Ta$_6$Pt$_7$ (R$\bar{3}$m) / HSEsol / calculated band gap E$_g$: 0.0 eV
double perovskite Ba2MgUO6, +1% biaxial strain in the (111) plane / HSE06 / calculated band gap E$_g$: 3.9 eV
BaAg$_2$PbSi (I4mm) / r2SCAN / calculated band gap E$_g$: 0.0 eV
Ir3Ge (Pm-3m) / HSE06 / calculated band gap E$_g$: 0.0 eV
ZrV$_2$N (Cmmm), at 15 GPa / MGGAC / calculated band gap E$_g$: 0.0 eV
nickelous oxide (I4/mmm), moments aligned ↑↑↓ / HSE06 / calculated band gap E$_g$: 3.9 eV [measured: NiO (rock salt, Fm-3m): band gap 3.7 eV]
Mo$_5$Al$_2$C$_3$ (R$\bar{3}$m) / PBEsol / calculated band gap E$_g$: 0.0 eV
molybdenum oxide dibromide (C2/m) / GAM / calculated band gap E$_g$: 0.0 eV
ordered Cs$_2$CaCl$_2$I$_{0.5}$Br$_{1.5}$ (Amm2), uniaxial [010] strain of -1% / HSE06 / calculated band gap E$_g$: 5.5 eV
chalcopyrite cadmium germanium diphosphide, +0.8% biaxial strain parallel to (110) / HSE06 / calculated band gap E$_g$: 1.7 eV [measured: unstrained CdGeP2 (chalcopyrite, I-42d): band gap 1.8 eV (298 K)]
Ag5CoSn2 (R3m) / PBEsol+DMFT / calculated band gap E$_g$: 0.0 eV
RbZnAuTe$_2$ (Cmme) / r2SCANh / calculated band gap E$_g$: 2.2 eV
ZrTiSnS$_6$ (R3), (0001) plane strained biaxially by +2%, remaining dimensions unchanged / HSE12s / calculated band gap E$_g$: 1.2 eV
TlHCl$_2$ (P2$_1$/m) / DD-RSH-CAM / calculated band gap E$_g$: 5.5 eV
mercury thioindate (I$\bar{4}$) / HSE06@PBE / calculated band gap E$_g$: 2.0 eV [measured: HgIn2S4 (Fd-3m): band gap 1.67 eV (10 K, optical transmission)]
Pb3Ti2SnO9 (Cm) / r2SCAN / calculated band gap E$_g$: 2.7 eV
RnF$_3$ (P2$_1$/c), keeping the XeF$_3$ lattice / HISS+SOC / calculated band gap E$_g$: 3.6 eV
Ni$_3$Au$_8$ (C2/m) / PBEsol / calculated band gap E$_g$: 0.0 eV
KAg3ZrSe2S2 (Cmm2) / r2SCAN / calculated band gap E$_g$: 1.5 eV
CsPo (Pbam), +3% biaxial strain parallel to (001) / optB88-vdW / calculated band gap E$_g$: 0.5 eV
Ce$_6$IrO$_{12}$ (R$\bar{3}$) / PBEsol / calculated band gap E$_g$: 0.0 eV
Ti$_2$GaN (R$\bar{3}$m) / HSE06 / calculated band gap E$_g$: 0.0 eV
Pt$_3$Se$_4$ (C2/m) / HSE06 / calculated band gap E$_g$: 0.0 eV
ordered Ga$_{0.625}$Al$_{0.375}$Se$_{0.625}$S$_{0.375}$ (P3m1), uniaxial [1$\bar{1}$00] strain of +0.75% / HSE06+D3 / calculated band gap E$_g$: 1.9 eV
C4H6P10 (P21/c) / HSE06+D3(BJ) / calculated band gap E$_g$: 0.6 eV
ordered In$_{0.2}$Ga$_{0.8}$Sb$_{0.4}$As$_{0.6}$ (Imm2) / LDA / calculated band gap E$_g$: 0.0 eV
ZrPd$_6$Ga (Amm2), +1.5% biaxial strain parallel to (001) / HISS / calculated band gap E$_g$: 0.0 eV
W$_2$IrRh$_3$Al$_2$ (Cmmm) / r2SCAN / calculated band gap E$_g$: 0.0 eV
Au$_3$InSb$_2$ (Cmcm), uniaxial [100] strain of -1% / HSE06 / calculated band gap E$_g$: 0.0 eV
NaPbMnH$_6$ (F$\bar{4}$3m) / BEEF-vdW / calculated band gap E$_g$: 0.0 eV
ScAuHg (P4/mmm) / TM / calculated band gap E$_g$: 0.0 eV
La$_3$YSc$_2$O$_6$ (C2/m) / r2SCAN / calculated band gap E$_g$: 0.0 eV